crystal & space group & case & lab value & method & remark & result \\
\hline
LaMnSi2 & Cmcm & -2% biaxial strain in the (100) plane & unstrained LaMnSi2 (TbFeSi2 type, Cmcm): ordered moment = 2.07 μB (for Mn, neutron diffraction) & LDA & - & electronic density of states near the Fermi level (within about 0.2 eV) 0.577 states/eV per atom; spin polarization P close to the Fermi level -22.89 %; maximum local spin moment 1.552 μ_B \\
In$_{2}$AlP$_{2}$As & P3m1 & - & - & PET-MAD-S 1.6 (machine-learned potential) & - & cell volume per atom 24.8 Å^3/atom \\
delafossite PdCoO$_{2}$ & - & - & - & SevenNet-0 (machine-learned potential) & - & cell volume per atom 11.9 Å^3/atom \\
HfGeSi$_{2}$O$_{8}$ & R3m & - & - & MACE-MPA-0 (machine-learned potential) & - & formation energy from the elements -2.73 eV atom⁻¹ \\
KBiHf2O6 & P4/mmm & - & - & r2SCAN & - & electron effective mass m* 0.47 m0 \\
SnGe$_{7}$S$_{2}$Se$_{6}$ & Pm & - & - & rev-vdW-DF2 & - & minimum distance from Sn to its nearest neighbors 2.676 Å; d$_{max}$ from Sn to its first coordination shell 2.767 Å \\
SnGe$_{2}$SiO$_{8}$ & Pmmn & - & - & PBEsol & - & calculated electronic band gap 1.68 eV \\
In$_{5}$P$_{2}$As$_{3}$ & R3m & - & In5P2As3 (alloy, F-43m): band gap = 0.79 eV (film, 77 K, photoluminescence) & HSEsol & - & calculated E$_{g}$ (direct) 0.611 eV \\
In$_{2}$PAs & P3m1 & - & - & LDA & doubtful: the gap is so narrow that the bands may be crossed or inverted & calculated electronic band gap 0.02 eV \\
WSe3 & P6/mmm & - & - & PET-OMAD-S (machine-learned potential) & doubtful: it includes the strain energy of another functional's geometry & formation energy from the elements 0.17 eV atom⁻¹ \\
MnCoPd$_{6}$ & P4/mmm & - & - & PBEsol & - & electronic density of states near the Fermi level (within about 0.2 eV) 1.166 states/eV per atom; spin polarization P close to the Fermi level -42.32 %; maximum local spin moment 3.815 μ_B \\
TiWN$_{2}$ & R-3m & - & - & LDA & - & electronic density of states near the Fermi level (within about 0.2 eV) 0.506 states/eV per atom; average Fermi velocity 6.322 10⁵ m/s \\
RuCuAl$_{4}$ & I422 & - & - & SevenNet-l3i5 (machine-learned potential) & - & formation energy from the elements -0.41 eV atom⁻¹ \\
hexagonal InGaO$_{3}$ & P6$_{3}$/mmc & under 3 GPa & InGaO3 (P63/mmc) at ambient pressure: volume = 11.42 Å³/atom (diffraction) & PBEsol & - & cell volume per atom 11.4 Å^3/atom \\
MgZnO$_{2}$ & I4$_{1}$/amd & +1% [100] uniaxial strain & MgZnO2 (alloy, P63mc): band gap = 4.5 eV (film) & HSE06@PBE & - & calculated E$_{g}$ (direct) 4.740 eV \\
RhCu$_{3}$ & R-3m & at the lattice parameters of NiCu$_{3}$ & - & PBE & - & mean nearest-neighbor separation 2.498 Å; ⟨d$_{NN}$⟩ (Rh site, 12-fold coordination) 2.568 Å \\